Computed values

1. NaMg2AlSe2S2 (Fmm2): DFT-HSE06 heat of formation -1.35 eV/atom
2. orthorhombic CuSc2Y (Cmcm): PET-OMAD-S (machine-learned potential) heat of formation -0.11 eV/atom
3. monoclinic Cu3MgS2Te2 (C2): DFT-HSE06 (remark: doubtful: it includes the strain energy of another functional's geometry) heat of formation -0.38 eV/atom
4. tetragonal Pd2Nb (I4/mmm): r2SCAN+rVV10 heat of formation -0.40 eV/atom
5. monoclinic B2Al8P2SbAs7 (Pm): DFT-r2SCAN heat of formation -0.34 eV/atom
6. tetragonal Cu3Au (I4/mmm): OFR2 (remark: doubtful: it includes the strain energy of another functional's geometry) heat of formation -0.03 eV/atom; vs measured: Cu3Au (L12, Pm-3m): formation enthalpy -26.8 kJ/mol
7. tetragonal Sn3GaSc2 (I4_1/amd): r2SCAN+D3(BJ) heat of formation -0.54 eV/atom
8. monoclinic Ru3Cu2O8 (C2/m): DFT-PBEsol (remark: doubtful) heat of formation -0.86 eV/atom
9. tetragonal In2Mn2NbTa3 (I4/mmm): DFT-r2SCAN heat of formation 0.08 eV/atom
10. La6GaSb2 (P-62m): DFT-r2SCAN heat of formation -0.85 eV/atom
11. orthorhombic LaYO3 (Pnma): DFT-r2SCAN heat of formation -3.83 eV/atom
12. monoclinic MoWSTeSe2 (Cm): rev-vdW-DF2 heat of formation -0.59 eV/atom
13. orthorhombic Zn2Cd3S2Te3 (Imm2): DFT (LDA) (remark: doubtful: it includes the strain energy of another functional's geometry) heat of formation -0.49 eV/atom
14. VCl3 (P-31m): DFT (LDA) (remark: doubtful: it includes the strain energy of another functional's geometry) heat of formation -1.39 eV/atom; vs measured: VCl3 (R-3): formation enthalpy -580.8 kJ/mol (298 K, standard value quoted from the CRC Handbook)
15. trigonal TeP2O6ClF (P3): r2SCAN+rVV10 heat of formation -1.92 eV/atom
16. trigonal MoCrCN (P-3m1): r2SCAN+rVV10 (remark: doubtful: it includes the strain energy of another functional's geometry) heat of formation -0.29 eV/atom
17. Al5In3 (Amm2): vdW-DF3-opt1 (remark: doubtful: it includes the strain energy of another functional's geometry) heat of formation 0.16 eV/atom
18. tetragonal MgCaSb (I4/mmm): DFT-PBEsol heat of formation -0.77 eV/atom
19. hexagonal RuSc6TeSe (P-6): WC (remark: doubtful: it includes the strain energy of another functional's geometry) heat of formation -0.84 eV/atom
20. Hf3Si2 (P4/mbm): MS2 (remark: doubtful: it includes the strain energy of another functional's geometry) heat of formation -0.74 eV/atom
21. monoclinic Zn2Co4Zr3Hf (C2): DFT-r2SCAN heat of formation -0.28 eV/atom
22. rhombohedral Zn2Hg2CdS5 (R3m): DFT-PBEsol heat of formation -0.51 eV/atom
23. tetragonal AlFe5Mn2 (I4/mmm): MACE-MPA-0 (machine-learned potential) heat of formation -0.05 eV/atom
24. LaRhAsO (P4/nmm): MACE-MPA-0 (machine-learned potential) heat of formation -2.03 eV/atom